1. Al2GaAs3 [Imm2]: DFT-PBE computed band-gap energy 1.19 eV
2. ordered Mg0.5Zn0.5O [P3m1]: r2SCAN+D3(BJ) heat of formation -2.32 eV per atom
3. SnWO5 [Pm]: DFT-PBEsol (remark: doubtful) conduction-band effective mass 0.45 m₀
4. wurtzite lithium bromide: PET-MAD-S 1.6 (machine-learned potential) (remark: without LO-TO splitting) ω_max(Γ) 338 cm-1; vs experiment: LiBr (Fm-3m): highest zone-centre phonon 171 cm⁻¹ (film, 295 K, far-infrared transmission minimum)
5. rutile TiO2 [P42/mnm], +0.75% biaxial strain in the (001) plane: GFN1-xTB (tight binding) energy difference ΔE with respect to the unstrained lattice 0.730 meV/atom, mean in-plane stress σ∥ (positive = tensile) 1.683 GPa
6. AgSn [P3m1]: DFT (r2SCAN) a-axis lattice constant 3.214 Å, unit-cell edge length c 9.910 Å, ρ 8.487 g/cc, ⟨dNN⟩ 2.942 Å, min. NN distance for Sn 3.017 Å
7. La5Os3CoO16 [P-1]: PBE+U net magnetization 0.00 μB/atom
8. WSSe [P3m1], -1.5% uniaxial strain parallel to [11-20]: PBE+D3(BJ) a-axis lattice constant 3.210 Å, unit-cell edge length c 24.97 Å, ρ 8.867 g/cc, ⟨dNN⟩ 2.455 Å, shortest W nearest-neighbour distance 2.404 Å, distance from tungsten to the furthest atom in its first coordination sphere 2.536 Å
9. PtNi4CuAl6 [Pm]: DFT-PBEsol volume per atom 12.4 Å³/atom
10. Ga3P2As [Cm], Imm2 ordered phase: GFN1-xTB (tight binding) volume per atom 22.9 Å³/atom
11. carbon, sheet, in-plane uniaxial ε = -1%, ⊥ shortest lattice translation: DFT (LDA) minimum optical phonon frequency ω_min at the Γ point (imaginary modes negative) 892.7 cm-1
12. YFe5 [P6/mmm]: DFT-PBEsol heat of formation -0.05 eV per atom
13. Fe2PtCo9 [P4/mmm]: MACE-MPA-0 (machine-learned potential) incompressibility 176 GPa
14. calcite-type vanadium borate, (0001)-plane biaxial strain: -2.4%: PET-OMat-S (machine-learned potential) volume per atom 9.2 Å³/atom; vs experiment: unstrained VBO3 (R-3c): volume 8.64 Å³/atom (diffraction)
15. manganese mononitride [I-4m2], (001)-plane biaxial strain: +1.5%: WC net magnetization 0.00 μB/atom
16. InAl2BP4 [R3m], in the unit cell of InAl2BAs4: DFT (LDA) minimum optical phonon frequency ω_min at the Γ point (imaginary modes negative) 62.09 cm-1
17. In2AlSb3 [Imm2], in the unit cell of Ga2AlSb3: DFT-PBEsol ⟨dNN⟩ 2.608 Å, average nearest-neighbor distance at the 4-coordinate In site 2.703 Å
18. ordered Mg0.75Cd0.25 [Pm-3m]: PBEsol+SOC electronic density of states near the Fermi level (within about 0.2 eV) 0.412 states/eV per atom, average Fermi velocity 10.27 10⁵ m/s
19. Sr2TiNbO6 [P4/mmm], -2.4% biaxial strain in the (110) plane: DFT-PBE electronic density of states near the Fermi level (within about 0.2 eV) 0.187 states/eV per atom
20. SrCdAsI [Pmm2]: DFT-PBEsol a-axis lattice constant 4.629 Å, length of lattice vector b 5.169 Å, unit-cell edge length c 6.786 Å, ρ 4.110 g/cc, ⟨dNN⟩ 2.821 Å
21. HgO [P63mc]: PET-OMAD-S (machine-learned potential) (remark: doubtful: it relaxed to a cell whose proportions differ from the given one's by over 8%; without LO-TO splitting) ω_max(Γ) 282 cm-1
22. Ta5NbN3 [Cm]: RPBE electronic density of states near the Fermi level (within about 0.2 eV) 0.362 states/eV per atom
23. CrPb2O5 [C2/m], +0.8% uniaxial strain parallel to [100]: DFT (r2SCAN) volume per atom 16.3 Å³/atom; vs experiment: unstrained CrPb2O5 (C2/m): volume 15.86 Å³/atom (diffraction)
24. MoGaAs [I4mm]: PET-OMAD-S (machine-learned potential) C44 122.4 GPa, Poisson's ratio νH in the Hill approximation 0.188, polycrystalline longitudinal elastic wave velocity vl 6.009 km/s, aggregate shear-wave velocity VS 3.727 km/s, θD from elastic constants 496.9 K